Q: What does DFT (LDA) give for trigonal TaNbN$_2$ in P321, No. 150?
A: The density of states N(E) averaged over approximately E$_F$ ± 0.4 eV is 0.124 states/eV per atom.

Q: What does PBE+D3(BJ) give for hexagonal W$_3$MoSe$_8$ in P$\bar{6}$m2, No. 187?
A: The heat of formation is -0.59 eV/atom.

Task: estimate the GFN1-xTB (tight binding) result for a freestanding sheet of Zr$_2$S$_3$Se (ε$_{biax}$ = -0.8% in plane).
Answer: computed lowest direct band-gap energy E$_{dir}$ 0.859 eV

Q: What does r2SCAN+rVV10 give for hexagonal BN in P$\bar{6}$m2, No. 187 (under biaxial strain of +1.5% in the (0001) plane) (remark: doubtful)?
A: The m$_h$* (harmonic average over directions) is 0.976 m0.

In experiments on unstrained NaF (Fm-3m), the volume is 12.44 Å³/atom (303 K, diffraction).
Task: estimate the DFT (LDA) result for rock-salt NaF in Fm-3m (-1% uniaxial strain along [110]).
Answer: average volume per atom 11.4 Å³/atom

Task: estimate the MS2 result for tetragonal BVO$_4$ in I$\bar{4}$, No. 82 (under 4 GPa pressure).
Answer: effective mass of electrons 3.12 m0

Task: estimate the DFT (PBE) result for hexagonal NbWSe$_2$Te$_2$ in P$\bar{6}$m2, No. 187 (remark: doubtful: it includes the strain energy of another functional's geometry).
Answer: heat of formation -0.47 eV/atom

Task: estimate the DFT (r2SCAN) result for trigonal GeSnS$_3$Se in P3m1, No. 156 (remark: doubtful: the gap is so narrow that the bands may be crossed or inverted).
Answer: computed energy gap 0.10 eV